| crystal | symmetry | case | measured | method | remark | result |
|---|---|---|---|---|---|---|
| alpha-copper(I) azide | - | - | - | BLYP | of the electrons alone, at long wavelengths | refractive index 1.32; birefringence 0.529 |
| wulfenite (lead molybdate) | I4₁/a | - | - | BLYP | - | electronic permittivity 4.85 |
| A15 niobium-tin | - | - | Young's modulus = 130 GPa (A15, polycrystal, 300 K, reacted layer, about 1-2 at.% Cu, slightly Sn-poor, vibrating reed), C11 = 253.8 GPa (single crystal, 300 K, 24.5 at.% Sn, ultrasonic), C12 = 112.4 GPa (single crystal, 300 K, 24.5 at.% Sn, ultrasonic) | revPBE | - | isotropic shear modulus 28.0 GPa; isotropic Young's modulus 79.2 GPa; isotropic Poisson's ratio 0.416; elastic constant C11 206 GPa; elastic constant C12 134 GPa; elastic constant C13 134 GPa |
| monoclinic iodine monochloride (ICl) | P2₁/c | - | - | HSE | it relaxed far from the starting structure | calculated band gap 3.09 eV |
| silicon-I | - | - | shear modulus = 68.9 GPa, Young's modulus = 161 GPa (polycrystal), Poisson's ratio = 0.279, C11 = 166 GPa (single crystal, 300 K), C12 = 63.9 GPa (diamond, 300 K), C13 = 67.4 GPa (single crystal, sample axes, axes 1 and 2 not cube axes, laser ultrasonics group velocity) | r2SCANh | - | isotropic shear modulus 70.2 GPa; isotropic Young's modulus 170 GPa; isotropic Poisson's ratio 0.213; elastic constant C11 171 GPa; elastic constant C12 62.6 GPa; elastic constant C13 62.6 GPa |
| InBr3 | C2/m | - | a = 6.646, b = 11.641, c = 6.633 Å (diffraction, on the paper's own axes) | PBE+D3 | - | lattice constant a 6.771 Å; lattice constant b 11.721 Å; lattice constant c 6.726 Å; cell angle β 109.05 degrees |
| geikielite (magnesium titanate) | - | on the r2SCAN structure | band gap = 3.7 eV (298 K) | an optimally tuned hybrid | - | calculated band gap 5.98 eV |
| defect chalcopyrite HgGa2Se4 | I-4 | - | - | vdW-DF2 | - | formation energy -0.43 eV per atom |
| B3 aluminum antimonide | - | - | bulk modulus = 58.1 GPa | HSE06+D3 | - | bulk modulus 62 GPa |
| orthorhombic PdGd | Cmcm | - | - | PBE+D3 | - | spin moment of Gd 6.97 μB |
| MnP-type cobalt monophosphide | - | - | - | revPBE | - | isotropic shear modulus 106 GPa; isotropic Young's modulus 267 GPa; isotropic Poisson's ratio 0.262; elastic constant C11 337 GPa; elastic constant C12 129 GPa; elastic constant C13 112 GPa |
| cesium silver bismuth bromide double perovskite | - | - | - | DFT-LDA | - | volume 33.2 Å³ per atom |
| CsCl-type AuEr | - | - | - | optB88-vdW | - | formation energy -0.96 eV per atom |
| orthorhombic zinc monoantimonide | - | - | - | BEEF-vdW | - | elastic constant C33 77.1 GPa; elastic constant C44 19.0 GPa; elastic constant C66 27.5 GPa |
| titanite-type CaSi2O5 | C2/c | - | a = 6.342 Å (single crystal, single-crystal X-ray diffraction at room pressure, on the paper's own axes) | HSEsol | - | lattice constant a 6.311 Å; lattice constant b 8.333 Å; lattice constant c 6.531 Å; cell angle β 113.46 degrees |
| orthorhombic CsPbBr3 | Pnma | - | - | r2SCAN+D3 | of the electrons alone, at long wavelengths | refractive index 2.01; birefringence 0.0496 |
| orthorhombic Sn₂Hg₃K₂S₈ | Aea2 | - | band gap = 2.39 eV (α, orthorhombic) | vdW-DF2 | - | calculated band gap 0.93 eV |
| rock-salt gadolinium arsenide | - | - | - | GGA-PBEsol | - | spin moment of Gd 6.93 μB |
| hexagonal Ga₃Nd₃Ge₂O₁₀S₃ | P6̄2c | - | - | BEEF-vdW | - | volume 16.0 Å³ per atom |
| cubic barium stannate | Pm3̄m | - | - | LAK | - | formation energy -2.42 eV per atom |
| Heusler AlTaNi₂ | - | - | - | r2SCAN-L | - | formation energy -0.45 eV per atom |
| Zn3In2S6 | P3m1 | - | volume = 22.29 Å³/atom (diffraction) | rVV10 | - | volume 22.4 Å³ per atom |
| cubic ytterbium hexaboride (YbB₆) | Pm3̄m | - | a = 4.14 Å (cubic) | r2SCAN+rVV10 | - | lattice constant a 4.104 Å |
| Tl6SeI4 | P4/mnc | - | a = 9.18, c = 9.68 Å | revPBE+D3 | - | lattice constant a 9.178 Å; lattice constant c 9.722 Å |
| tetragonal iridium oxide (IrO₂) | P4₂/mnm | - | volume = 10.68 Å³/atom (diffraction) | DFT-LDA | - | volume 10.3 Å³ per atom |
| Cr2SiO4 | Fddd | - | - | DFT-LDA | it relaxed far from the starting structure | formation energy -2.20 eV per atom |
| tetragonal CuSr₂O₂Br₂ | I4/mmm | - | volume = 19.50 Å³/atom (diffraction) | RPBE | it relaxed far from the starting structure | volume 25.8 Å³ per atom |
| B2 FeTi | - | - | Debye temperature = 529 K (CsCl type, Mossbauer lattice temperature from 78-295 K slope, bare Fe atom mass assumed, 57Fe Mossbauer recoil-free fraction) | revPBE | - | longitudinal speed of sound 6.91 km/s; transverse speed of sound 3.84 km/s; Debye temperature 536 K |
| CsTmZnTe3 | Cmcm | - | - | DFT-LDA | 4f levels left out | calculated least direct gap 1.15 eV |
| orthorhombic perovskite calcium zirconate | - | - | volume = 12.87 Å³/atom (diffraction) | SCAN | - | volume 12.8 Å³ per atom |
| alpha-yttrium | - | - | a = 3.647, c = 5.731 Å (α, hcp) | RPBE | - | lattice constant a 3.701 Å; lattice constant c 5.751 Å |
| C40 tantalum disilicide | - | - | formation enthalpy = -0.403 eV/atom (298 K) | GGA-PBE | - | formation energy -0.48 eV per atom |